NbW6 in Fmmm, #69 by GFN1-xTB (tight binding) => shear modulus (Hill average) 134.3 GPa, Young's modulus (Hill average) 347.4 GPa, Poisson's ratio (Hill average) 0.294, longitudinal speed of sound in a polycrystal 5.236 km/s, transverse speed of sound in a polycrystal 2.830 km/s, elastic Debye temperature 366.3 K
hafnium oxide (HfO2) in Pca21, #29 by PBE => shear modulus (Hill average) 109.5 GPa, Young's modulus (Hill average) 278.7 GPa, Poisson's ratio (Hill average) 0.273, longitudinal speed of sound in a polycrystal 5.817 km/s, transverse speed of sound in a polycrystal 3.252 km/s; vs lab value: HfO2 (P21/c): shear modulus = 109.2 GPa (powder, sonic resonance at room temperature); HfO2 (phase not stated): Young's modulus = 220 GPa, Poisson's ratio = 0.2
PbSiO4 in Cmmm, #65 by LDA => bulk modulus 219 GPa
CrAl5 in P6322, +1.5% biaxial strain in the (0001) plane by PBE => strain normal to the (0001) plane -0.652 %
HfZrTiS6 in P3m1, #156 by MACE-MPA-0 (machine-learned potential) => bulk modulus 94 GPa
B2 AlRu by CHGNet 0.3.0 (machine-learned potential) (remark: without LO-TO splitting) => top optical phonon 164 cm-1
YPbPS in P4/mmm, -1.2% biaxial strain in the (001) plane by SevenNet-0 (machine-learned potential) => energy relative to the unstrained cell 4.214 meV/atom, mean in-plane stress, positive in tension -2.365 GPa
In2GaAl2N5 in R3m, #160 by PBE+D3 => mean electron mass 0.13 m_e
ZrSi5C2Ge4 in Pm, #6 by PET-MAD-S 1.6 (machine-learned potential) => shear modulus (Hill average) 46.37 GPa, Young's modulus (Hill average) 119.0 GPa
Sn2Zn3O5 in Imm2, #44 by SevenNet-l3i5 (machine-learned potential) => energy of formation -1.18 eV/atom
TaWSi2 in R-3m, #166 by MS2 => density of states within about 0.2 eV of the Fermi level 0.727 states/eV per atom, mean Fermi velocity 4.619 10⁵ m/s
Mn2PI in Cm, #8, -2% [100] uniaxial strain by PBE (remark: doubtful) => hole mass (harmonic mean over directions) 0.433 m_e